DFT results

HSE06@PBE gives SrGaGeH (space group P3m1, no. 156) a theoretical bandgap of 0.95 eV.
GGA-PBEsol predicts that hexagonal gadolinium chloride has a theoretical bandgap of 2.22 eV.
LAK predicts that AuZn3 (space group P-6m2, no. 187) (constrained to the AuCu3 lattice) has a theoretical bandgap of 0.00 eV. In experiments on unstrained AuZn3 (primitive cubic, Pm-3n), the band gap is 0 eV (a metal, no gap).
B3LYP gives wurtzite indium arsenide (space group P63mc, no. 186) (remark: doubtful: the run may have ended in a false, metastable or unconverged electronic or spin state) a theoretical bandgap of 0.00 eV. Measurements on InAs (wurtzite, P63mc) find a band gap of 0.44 eV (nanostructure, 300 K, polarized photocurrent spectroscopy).